ZrS<sub>2</sub> in Fd-3m, cubic, (001) face, 7.7 Å thin film by GGA-PBEsol -> EA 5.2 eV
PtAu4Ag in Cmc21, neutral Ag-on-Au antisite (next to 3 Ag, 7 Au and 2 Pt), 36-atom cell by LDA -> DOS within ~0.4 eV of E<sub>F</sub> 0.361 states/eV per atom
Zr3Te in P4/mmm by HSE -> DOS within ~0.4 eV of E<sub>F</sub> 0.632 states/eV per atom
stetindite (CeSiO<sub>4</sub>), (110) face, 9.9 Å thin film by MACE-MPA-0 (machine-learned potential) -> surface formation energy 0.9 J/m2
Ta5Mn4Rh in P4/mmm, (101) surface, 11.8 Å film by HSE (remark: doubtful: it includes the strain energy of another functional's geometry) -> surface formation energy 2.0 J/m2
Ga<sub>4</sub>NP<sub>2</sub>As in Cm, monoclinic, (010) face, 5.6 Å thin film by HSE12 -> theoretical direct gap E<sub>g</sub>,dir 1.594 eV
BaPt<sub>2</sub>Sb<sub>2</sub> in C2/m, monoclinic, (110) face, 9.5 Å thin film by GGA-PBEsol -> DOS within ~0.2 eV of E<sub>F</sub> 0.527 states/eV per atom
Sc<sub>2</sub>Pb<sub>3</sub>Ge in Pm, monoclinic by optPBE-vdW -> theoretical band gap E<sub>g</sub> 0.0 eV
D019 Mn<sub>3</sub>Ga in P6<sub>3</sub>/mmc, hexagonal, W-on-Ga substitution, on 1 of 6 sublattice sites by rMS-RPBEl (remark: not the ground state; doubtful: it includes the strain energy of another functional's geometry) -> energy of substitution 1.3 eV
ordered Sc<sub>0.75</sub>Ga<sub>0.25</sub>N in C2/m, monoclinic, neutral N vacancy (next to 1 Ga and 5 Sc), 32 atoms per supercell, pure elements as reference by HSE (remark: doubtful: it includes the strain energy of another functional's geometry) -> formation energy E<sub>f</sub> 3.7 eV
ZrCuSi in Pnma, orthorhombic by TASK -> DOS within ~0.4 eV of E<sub>F</sub> 0.379 states/eV per atom
Ga3Al4P6As in Cm, neutral Al vacancy (site 1 of 4), 28-atom cell by LDA (remark: doubtful: the moment doesn't fit the electron count, so bands are partly filled on this k-mesh) -> total magnetization of the cell 0.590 μ_B, largest single-site spin moment (m<sub>max</sub>) 0.087 μ_B
SrTe<sub>3</sub> in P-42<sub>1</sub>m, tetragonal by WC -> strong-absorption edge at α = 10 × 10⁴ cm⁻¹ 1.122 eV, spectral reflectance at 589 nm 57.69 %, real refractive index (589 nm) 4.816, optical extinction coefficient at a wavelength of 589 nm 3.422, real refractive index (193 nm) 1.368, optical extinction coefficient at a wavelength of 193 nm 1.927
FeNi<sub>2</sub> in I4<sub>1</sub>/amd, tetragonal, (101) face, 10.3 Å thin film by r²SCAN -> workfunction 4.4 eV
Mg<sub>5</sub>Ta<sub>3</sub>N<sub>8</sub> in R-3m, rhombohedral, neutral Mg on the Ta site, 32-atom supercell by HSE -> DOS within ~0.4 eV of E<sub>F</sub> 0.119 states/eV per atom
BaV<sub>2</sub>P<sub>2</sub> in I4/mmm, tetragonal, S-on-P substitution, on 1 of 10 sublattice sites by HSE (remark: doubtful: it includes the strain energy of another functional's geometry) -> energy of substitution -0.8 eV
Ag3TiF7 in R3m, V substituting for Ti, 1 in 4 by optB88-vdW (remark: doubtful) -> theoretical widest band gap in the vicinity of the Fermi level 1.111 eV
Ba<sub>2</sub>NiB<sub>2</sub>O<sub>6</sub> in C2/m, monoclinic, (010) face, 7.9 Å thin film by GGA-PBEsol -> surface formation energy 0.9 J/m2
CdHg3BeSTe4 in Pm by GGA-PBEsol -> cell volume per atom 30 Å³ per atom
Ag<sub>2</sub>SiTe<sub>3</sub> in Cc, monoclinic, (010) face, 13.3 Å thin film by HISS+SOC -> theoretical band gap E<sub>g</sub> 1.4 eV
L12 FePt3 in Pm-3m, Sc substituting for Fe, 1 in 8 by HSE (remark: not the ground state) -> DOS within ~0.4 eV of E<sub>F</sub> 0.351 states/eV per atom, electron spin polarization in an energy window around E<sub>F</sub> -22.99 %, total magnetization of the cell 38 μ_B, largest single-site spin moment (m<sub>max</sub>) 3.872 μ_B
KCuO<sub>2</sub> in Cmcm, orthorhombic, (100) face, 4.5 Å thin film by GGA-PBEsol -> EA 2.4 eV
W2Co in I4/mcm, (101) surface, 7.4 Å film by GGA-PBEsol (remark: doubtful: the cells may differ in a second way, such as a distortion that only some of them made, so their differences needn't come from the stated change) -> workfunction 4.9 eV
TaCoSi in F-43m, cubic by HSE -> theoretical widest band gap in the vicinity of the Fermi level 1.848 eV, theoretical energy gap between occupied and unoccupied states 1.848 eV
Y<sub>2</sub>LuScO<sub>6</sub> in P-6m2, hexagonal, S-on-O substitution (next to 3 Lu), on 1 of 18 sublattice sites by HSE -> theoretical widest band gap in the vicinity of the Fermi level 4.152 eV, theoretical energy gap between occupied and unoccupied states 4.152 eV
Pt<sub>3</sub>Te<sub>8</sub> in R-3, rhombohedral, neutral H in an interstitial position, 33-atom host supercell, Te-rich regime by HSE (remark: doubtful: it includes the strain energy of another functional's geometry) -> formation energy E<sub>f</sub> 0.4 eV
Cs2UBr6 in Fm-3m by r²SCAN -> largest single-site spin moment (m<sub>max</sub>) 2.109 μ_B
Ti6BP2 in P-62m, (10-10) surface, 11.3 Å film by r²SCAN -> avg. NN distance r<sub>NN</sub> 2.440 angstrom, z<sub>max</sub> − z<sub>min</sub> of the slab's atomic positions 9.864 angstrom, separation of the closest pair of atoms 2.301 angstrom
Nb<sub>10</sub>Mo in C2/m, monoclinic, (001) face, 6.2 Å thin film by GGA-PBEsol -> DOS within ~0.2 eV of E<sub>F</sub> 1.122 states/eV per atom
Fe<sub>3</sub>Al<sub>2</sub>Si<sub>3</sub> in P-1, triclinic by PBE0-1/3+SOC -> theoretical widest band gap in the vicinity of the Fermi level 2.166 eV, theoretical energy gap between occupied and unoccupied states 2.166 eV; vs measured: band gap = 0.18 eV (polycrystal, Arrhenius plot of resistivity)
BaScAs in P4/nmm, tetragonal, (101) face, 7.9 Å thin film by BEEF-vdW (remark: doubtful: it includes the strain energy of another functional's geometry) -> surface formation energy 0.8 J/m2
palmierite-type Ba<sub>3</sub>Nb<sub>2</sub>O<sub>8</sub>, Ge-on-O substitution (2-fold site), on 1 of 32 sublattice sites by GGA-PBEsol -> energy of substitution 7.5 eV